r2SCANh gives Ga1 N5 Na1 Sc1 Zr2 (space group P3m1) a magnetic moment per atom of 0.00 Bohr magnetons per atom. r2SCAN+rVV10 predicts that In2GeSe2 (space group R3m) has a cell volume per atom of 29.1 Å3/atom. GGA-PBEsol predicts that a (10-10)-oriented surface of Co1 Sb2 Sc6 (space group P-62m) (spin polarization neglected) has a surface energy of 1.16 J/m^2. GGA-PBEsol gives Cr1 Ir2 Ti1 (space group I4/mmm) a magnetic moment per atom of 0.00 Bohr magnetons per atom. r²SCAN predicts that Fe2 Pt3 Si1 (space group C2/m) (remark: the magnetic order is undecided) has a magnetic moment per atom of 1.13 Bohr magnetons per atom. r2SCAN+U gives Mo1 Ni2 O6 (space group P1) (remark: the magnetic order is undecided) a magnetic moment per atom of 0.22 Bohr magnetons per atom. r2SCAN+U predicts that Al1 La1 Mn1 O4 (space group P1) (remark: the magnetic order is undecided) has a magnetic moment per atom of 0.08 Bohr magnetons per atom. PBEsol+DMFT at 600 K with a fixed double counting predicts that Zr4MnBi2 (space group I4/mcm) (double counting: fixed, bands: pbesol, kelvin: 600) has a share of the density of states projected onto magnetic ions at the poorer gap edge in dynamical mean-field theory (0 if there is no gap or a wide band sets it) of 0.00 %. r²SCAN gives Au3 Bi1 Cs2 Sn1 (space group R3m) a magnetic moment per atom of 0.00 Bohr magnetons per atom. r²SCAN predicts that O4 Sr1 Ta2 (space group Pbcm) (spin polarization neglected) has a density of 9.14 g/cm3 and a cohesive energy E_c of 7.02 eV per atom. r²SCAN predicts that Nb2 O5 Ru1 (space group Imm2) has a magnetic moment per atom of 0.00 Bohr magnetons per atom. r²SCAN predicts that the (0001) surface of LaCoSi2 (space group R-3m) (no spin) has a surface energy of 1.53 J/m^2. r²SCAN gives N4 Ta1 Tb1 Ti1 (space group P21/c) (remark: 4f moments left out) a magnetic moment per atom of 0.00 Bohr magnetons per atom. Experiment gives Nb1 Sn2 (Fddd) a volume of 22.12 Å³/atom (diffraction). r²SCAN gives Nb1 Sn2 (space group C2/m) (spin polarization neglected) a cell volume per atom of 22.8 Å3/atom. r²SCAN predicts that Al4 As11 Ga7 (space group Imm2) has a density of 4.70 g/cm3, an energy above the convex hull of competing phases of 3 meV per atom and a cohesive energy E_c of 3.50 eV per atom. r²SCAN predicts that Ca1 Ir2 O5 (space group P4/mmm) has a cell volume per atom of 12.1 Å3/atom. r²SCAN predicts that Ca1 O2 Zr1 (space group P63/mmc) has a magnetic moment per atom of 0.00 Bohr magnetons per atom. r²SCAN gives Ba2Cl3F13 (space group P1) a calculated E_gap of 3.86 eV. r²SCAN gives Ba1 Ga5 Si3 (space group Pm) a ΔH_f of -0.24 eV per atom. r2SCAN+rVV10 predicts that La1 S6 Sb1 Ti1 (space group P-1) has a density of 3.90 g/cm3, an energy above the convex hull of competing phases of 35 meV per atom and a cohesive energy E_c of 4.67 eV per atom. r2SCAN+rVV10 gives NiP2Se7 (space group P-1) a ΔH_f of -0.10 eV per atom. r2SCAN+U gives Ag2 Ca1 O4 V1 (space group P-1) (spin polarization neglected) a cell volume per atom of 14.2 Å3/atom. HSE predicts that Ac1 Ge3 Ra1 (space group I-42d) has a cell volume per atom of 31.4 Å3/atom. r²SCAN predicts that Ba3V4Ag3 (space group C2/m) (no spin) has a density of 5.79 g/cm3, a cohesive energy E_c of 3.43 eV per atom and a DOS(E_F) of 1.095 per eV per atom.